C4H9ClO2S (P21/c): theory against experiment

Volume. Measurements give 10.38 Å³/atom (130 K, diffraction). Calculations give 9.96 Å³/atom with r²SCAN+rVV10.